First-principles data

orthorhombic SnZnPb2S4 (No. 25), in the unit cell of Pb2CdSnS4 by HISS -> calculated lowest direct band-gap energy E_dir 0.347 eV
triclinic SrBO3 (No. 1), in the unit cell of BaBO3 by DD-PBE0+SOC -> calculated lowest direct band-gap energy E_dir 7.863 eV
Al2NP (Pmc21) by DFT-LDA -> calculated lowest direct band-gap energy E_dir 0.664 eV
monoclinic Ge2BiSbTe5 (No. 8) by HSE06 hybrid DFT -> calculated lowest direct band-gap energy E_dir 0.472 eV
tetragonal SnCa3S4 (No. 123) by TASK -> calculated lowest direct band-gap energy E_dir 0.984 eV
YGaO2Se (P4mm) by HSE06 hybrid DFT -> calculated lowest direct band-gap energy E_dir 2.168 eV, GH 55.94 GPa, Hill-averaged Young's modulus 143.6 GPa, c11 199.2 GPa, c12 99.84 GPa, c13 54.84 GPa
NaBSiS4 (I-4) by LAK -> calculated lowest direct band-gap energy E_dir 4.192 eV
In2AlP2As (I-4m2), -1.6% biaxial strain in the (001) plane by rSCAN -> calculated lowest direct band-gap energy E_dir 1.345 eV
monoclinic LuBrI2 (No. 11), in the unit cell of LaBrI2 by optB88-vdW -> calculated lowest direct band-gap energy E_dir 1.940 eV
tetragonal MgB2GeN4 (No. 121) by GW (G₀W₀@HSE06) -> calculated lowest direct band-gap energy E_dir 4.901 eV
trigonal SrSbBiO6 (No. 149), -3% strain applied along the [11-20] axis by r²SCAN0 -> calculated lowest direct band-gap energy E_dir 4.527 eV
Mg2ZnO3 (Immm) by HSE06 hybrid DFT -> calculated lowest direct band-gap energy E_dir 5.359 eV
rhombohedral Al6InN7 (No. 160) by HLE17 -> calculated lowest direct band-gap energy E_dir 1.723 eV
ZrHfGeS6 (P3m1), on the lattice of ZrTiGeS6 by HSE06 hybrid DFT -> calculated lowest direct band-gap energy E_dir 1.961 eV
anticotunnite Li2O, (001) biaxial strain, ε = -2.4% by vdW-DF3-opt1 -> calculated lowest direct band-gap energy E_dir 6.069 eV
Ge2S3Se (Pm), +1% biaxial strain in the (100) plane by HSE06 hybrid DFT -> calculated lowest direct band-gap energy E_dir 1.094 eV
anatase-type ZrO2 by HSE06 hybrid DFT -> calculated lowest direct band-gap energy E_dir 5.756 eV [expt.: ZrO2 (monoclinic, P21/c): smallest direct gap = 5.3 eV (electron energy loss spectroscopy)]
monoclinic CaP3 (No. 12) by HSE06 hybrid DFT -> calculated lowest direct band-gap energy E_dir 1.300 eV
monoclinic ordered Sc0.5Ga0.5N (No. 12) by DFT (PBEsol) -> calculated lowest direct band-gap energy E_dir 1.391 eV
MgO (P3m1) by DD-r²SCANH -> calculated lowest direct band-gap energy E_dir 7.255 eV [expt.: MgO (Fm-3m): band gap = 7.83 eV]
orthorhombic TaInO4 (No. 65), [010], [100] shear strain component = +3% by HISS -> calculated lowest direct band-gap energy E_dir 4.990 eV
monoclinic AlCuS2 (No. 5) by HSE06 hybrid DFT -> calculated lowest direct band-gap energy E_dir 3.360 eV [expt.: AlCuS2 (chalcopyrite, I-42d): band gap = 3.5 eV]
trigonal Sr2BaAs2 (No. 164) by mTASK -> calculated lowest direct band-gap energy E_dir 3.031 eV
monoclinic ordered CdSiP1.5As0.5 (No. 5) by HISS -> calculated lowest direct band-gap energy E_dir 2.167 eV
orthorhombic Li2SiSSe2 (No. 44) by LC-ωPBE -> calculated lowest direct band-gap energy E_dir 6.328 eV, GH 15.55 GPa, Hill-averaged Young's modulus 41.39 GPa, Poisson's ratio from the Hill-averaged bulk and shear moduli 0.331, longitudinal wave speed cL in a polycrystal 4.460 km s⁻¹, polycrystalline transverse sound velocity 2.241 km s⁻¹
monoclinic ordered In0.5Ga0.5S0.5Se0.5 (No. 12) by evGW0@PBEsol -> calculated lowest direct band-gap energy E_dir 2.360 eV
trigonal Hg6S3Se2Te (No. 157), in the unit cell of Cd6S3Se2Te by mBJ (remark: doubtful: the gap is so narrow that the bands may be crossed or inverted) -> calculated lowest direct band-gap energy E_dir 0.144 eV
Zn2Ga3AlO8 (R-3m) by DFT (PBEsol) -> calculated lowest direct band-gap energy E_dir 2.945 eV
orthorhombic BiAuRbCs (No. 40), in the unit cell of CsKAuBi by HSE06 hybrid DFT -> calculated lowest direct band-gap energy E_dir 1.471 eV
trigonal Al5InAs3P3 (No. 156) by HSE06 hybrid DFT -> calculated lowest direct band-gap energy E_dir 2.033 eV
BaMg2SeS2 (Immm), +3% uniaxial strain along [001], other dimensions held by DFT-LDA -> calculated lowest direct band-gap energy E_dir 1.504 eV
β-Y2Si2O7 (No. 12) by HISS -> calculated lowest direct band-gap energy E_dir 7.493 eV